According to an estimate of Ce³⁺'s light (r2SCAN+U ΔSCF and a learned potential's force constants), orthorhombic Ba<sub>2</sub>TeBr<sub>2</sub> [Pnma, No. 62] has a Ce(III) luminescence Stokes shift (est.) of 0.09 eV and an est. emission FWHM per band (Ce³⁺ doublet, 300 K) of 114 meV.
According to an estimate of Ce³⁺'s light (r2SCAN+U ΔSCF and a learned potential's force constants), orthorhombic AlBaF<sub>5</sub> [P2<sub>1</sub>2<sub>1</sub>2<sub>1</sub>, No. 19] has a Ce(III) luminescence Stokes shift (est.) of 0.49 eV and an est. emission FWHM per band (Ce³⁺ doublet, 300 K) of 274 meV.
At the an estimate of Ce³⁺'s light (r2SCAN+U ΔSCF and a learned potential's force constants) level, Lu(SeO3)Cl [Pnma] shows a Ce(III) luminescence Stokes shift (est.) of 0.22 eV and an est. emission FWHM per band (Ce³⁺ doublet, 300 K) of 202 meV.
According to an estimate of Ce³⁺'s light (PBEsol ΔSCF and a learned potential's force constants), KLaS2 [R-3m] has a Ce(III) luminescence Stokes shift (est.) of 0.27 eV and an est. emission FWHM per band (Ce³⁺ doublet, 300 K) of 205 meV.
According to an estimate of Ce³⁺'s light (r2SCAN+U ΔSCF and a learned potential's force constants), strontianite (SrCO<sub>3</sub>) [Pnma, No. 62] has a Ce(III) luminescence Stokes shift (est.) of 0.28 eV and an est. emission FWHM per band (Ce³⁺ doublet, 300 K) of 211 meV.
According to an estimate of Ce³⁺'s light (PBEsol ΔSCF and a learned potential's force constants), M-type LuTaO4 [C2/c] has a Ce(III) luminescence Stokes shift (est.) of 0.36 eV and an est. emission FWHM per band (Ce³⁺ doublet, 300 K) of 270 meV.
At the an estimate of Ce³⁺'s light (r2SCAN+U ΔSCF and a learned potential's force constants) level, monoclinic Ga<sub>2</sub>Mg<sub>2</sub>SrN<sub>4</sub> [Cm, No. 8] shows a Ce(III) luminescence Stokes shift (est.) of 0.11 eV and an est. emission FWHM per band (Ce³⁺ doublet, 300 K) of 135 meV.
At the an estimate of Ce³⁺'s light (r2SCAN+U ΔSCF and a learned potential's force constants) level, SrZrSi2O7 [P21/c] shows a Ce(III) luminescence Stokes shift (est.) of 0.20 eV and an est. emission FWHM per band (Ce³⁺ doublet, 300 K) of 182 meV.
According to an estimate of Ce³⁺'s light (r2SCAN+U ΔSCF and a learned potential's force constants), C1 K2 Lu1 O7 P1 [P2₁/m] has a Ce(III) luminescence Stokes shift (est.) of 0.14 eV and an est. emission FWHM per band (Ce³⁺ doublet, 300 K) of 155 meV.
According to an estimate of Ce³⁺'s light (r2SCAN+U ΔSCF and a learned potential's force constants), GdB2O4(OH) [P21/c] has a Ce(III) luminescence Stokes shift (est.) of 0.20 eV and an est. emission FWHM per band (Ce³⁺ doublet, 300 K) of 188 meV.
At the an estimate of Ce³⁺'s light (r2SCAN+U ΔSCF and a learned potential's force constants) level, cubic Zr<sub>2</sub>Ba<sub>2</sub>Si<sub>3</sub>O<sub>12</sub> [P2<sub>1</sub>3, No. 198] (remark: in a strongly distorted host) shows a Ce(III) luminescence Stokes shift (est.) of 0.39 eV and an est. emission FWHM per band (Ce³⁺ doublet, 300 K) of 242 meV.
At the an estimate of Ce³⁺'s light (r2SCAN+U ΔSCF and a learned potential's force constants) level, rhombohedral InY<sub>3</sub>O<sub>6</sub> [R-3, No. 148] shows a Ce(III) luminescence Stokes shift (est.) of 0.20 eV and an est. emission FWHM per band (Ce³⁺ doublet, 300 K) of 197 meV.
According to an estimate of Ce³⁺'s light (r2SCAN+U ΔSCF and a learned potential's force constants), rhombohedral TaBa<sub>3</sub>NaO<sub>6</sub> [R-3c, No. 167] has a Ce(III) luminescence Stokes shift (est.) of 0.37 eV and an est. emission FWHM per band (Ce³⁺ doublet, 300 K) of 244 meV.
According to an estimate of Ce³⁺'s light (r2SCAN+U ΔSCF and a learned potential's force constants), NaGdF4 [P1] has a Ce(III) luminescence Stokes shift (est.) of 0.25 eV and an est. emission FWHM per band (Ce³⁺ doublet, 300 K) of 197 meV.
At the an estimate of Ce³⁺'s light (r2SCAN+U ΔSCF and a learned potential's force constants) level, elpasolite YLiCs<sub>2</sub>Cl<sub>6</sub> shows a Ce(III) luminescence Stokes shift (est.) of 0.11 eV and an est. emission FWHM per band (Ce³⁺ doublet, 300 K) of 134 meV.
According to an estimate of Ce³⁺'s light (r2SCAN+U ΔSCF and a learned potential's force constants), hexagonal SrBa<sub>3</sub>Sb<sub>2</sub>O<sub>9</sub> [P6<sub>3</sub>/m, No. 176] has a Ce(III) luminescence Stokes shift (est.) of 0.36 eV and an est. emission FWHM per band (Ce³⁺ doublet, 300 K) of 266 meV.
At the an estimate of Ce³⁺'s light (r2SCAN+U ΔSCF and a learned potential's force constants) level, rhombohedral SrB<sub>2</sub>S<sub>4</sub> [R-3, No. 148] shows a Ce(III) luminescence Stokes shift (est.) of 0.24 eV and an est. emission FWHM per band (Ce³⁺ doublet, 300 K) of 192 meV.
According to an estimate of Ce³⁺'s light (r2SCAN+U ΔSCF and a learned potential's force constants), GdCl3 [P63/m] has a Ce(III) luminescence Stokes shift (est.) of 0.25 eV and an est. emission FWHM per band (Ce³⁺ doublet, 300 K) of 195 meV.
At the an estimate of Ce³⁺'s light (r2SCAN+U ΔSCF and a learned potential's force constants) level, trigonal MgCaS<sub>2</sub> [P3m1, No. 156] shows a Ce(III) luminescence Stokes shift (est.) of 0.18 eV and an est. emission FWHM per band (Ce³⁺ doublet, 300 K) of 169 meV.
According to an estimate of Ce³⁺'s light (r2SCAN+U ΔSCF and a learned potential's force constants), 6H hexagonal perovskite Ta<sub>2</sub>SrBa<sub>3</sub>O<sub>9</sub> has a Ce(III) luminescence Stokes shift (est.) of 0.46 eV and an est. emission FWHM per band (Ce³⁺ doublet, 300 K) of 292 meV.
At the an estimate of Ce³⁺'s light (PBEsol ΔSCF and a learned potential's force constants) level, monoclinic Ga<sub>6</sub>Sr<sub>5</sub>O<sub>14</sub> [P2<sub>1</sub>/c, No. 14] shows a Ce(III) luminescence Stokes shift (est.) of 0.66 eV and an est. emission FWHM per band (Ce³⁺ doublet, 300 K) of 328 meV.
According to an estimate of Ce³⁺'s light (r2SCAN+U ΔSCF and a learned potential's force constants), tetragonal AlSr<sub>2</sub>O<sub>3</sub>F [P4/nmm, No. 129] has a Ce(III) luminescence Stokes shift (est.) of 0.32 eV and an est. emission FWHM per band (Ce³⁺ doublet, 300 K) of 228 meV.
At the an estimate of Ce³⁺'s light (PBEsol ΔSCF and a learned potential's force constants) level, orthorhombic Sc<sub>2</sub>CaO<sub>4</sub> [Pnma, No. 62] shows a Ce(III) luminescence Stokes shift (est.) of 0.41 eV and an est. emission FWHM per band (Ce³⁺ doublet, 300 K) of 260 meV.
According to an estimate of Ce³⁺'s light (r2SCAN+U ΔSCF and a learned potential's force constants), tetragonal Sr<sub>3</sub>SiO<sub>5</sub> [I4/mcm, No. 140] has a Ce(III) luminescence Stokes shift (est.) of 0.38 eV and an est. emission FWHM per band (Ce³⁺ doublet, 300 K) of 254 meV.
At the an estimate of Ce³⁺'s light (PBEsol ΔSCF and a learned potential's force constants) level, monoclinic GdTl<sub>3</sub>I<sub>6</sub> [P2<sub>1</sub>/c, No. 14] shows a Ce(III) luminescence Stokes shift (est.) of 0.16 eV and an est. emission FWHM per band (Ce³⁺ doublet, 300 K) of 151 meV.
At the an estimate of Ce³⁺'s light (r2SCAN+U ΔSCF and a learned potential's force constants) level, LaB2O4Cl [P-1] shows a Ce(III) luminescence Stokes shift (est.) of 0.32 eV and an est. emission FWHM per band (Ce³⁺ doublet, 300 K) of 226 meV.
According to an estimate of Ce³⁺'s light (r2SCAN+U ΔSCF and a learned potential's force constants), rhombohedral MgCa<sub>3</sub>Te<sub>4</sub> [R-3m, No. 166] has a Ce(III) luminescence Stokes shift (est.) of 0.11 eV and an est. emission FWHM per band (Ce³⁺ doublet, 300 K) of 126 meV.
At the an estimate of Ce³⁺'s light (r2SCAN+U ΔSCF and a learned potential's force constants) level, CaGa2B2O7 [Cmcm] shows a Ce(III) luminescence Stokes shift (est.) of 0.11 eV and an est. emission FWHM per band (Ce³⁺ doublet, 300 K) of 139 meV.
According to an estimate of Ce³⁺'s light (r2SCAN+U ΔSCF and a learned potential's force constants), barium calcium carbonate (BaCa(CO₃)₂) [P321, No. 150] has a Ce(III) luminescence Stokes shift (est.) of 0.32 eV and an est. emission FWHM per band (Ce³⁺ doublet, 300 K) of 229 meV.
At the an estimate of Ce³⁺'s light (r2SCAN+U ΔSCF and a learned potential's force constants) level, monoclinic Al<sub>2</sub>SrO<sub>4</sub> shows a Ce(III) luminescence Stokes shift (est.) of 0.35 eV and an est. emission FWHM per band (Ce³⁺ doublet, 300 K) of 240 meV.
According to an estimate of Ce³⁺'s light (r2SCAN+U ΔSCF and a learned potential's force constants), cubic YNaRb<sub>2</sub>Cl<sub>6</sub> [Fm-3m, No. 225] has a Ce(III) luminescence Stokes shift (est.) of 0.13 eV and an est. emission FWHM per band (Ce³⁺ doublet, 300 K) of 140 meV.
At the an estimate of Ce³⁺'s light (r2SCAN+U ΔSCF and a learned potential's force constants) level, orthorhombic Ga<sub>3</sub>LaCaO<sub>7</sub> [Cmm2, No. 35] shows a Ce(III) luminescence Stokes shift (est.) of 0.35 eV and an est. emission FWHM per band (Ce³⁺ doublet, 300 K) of 241 meV.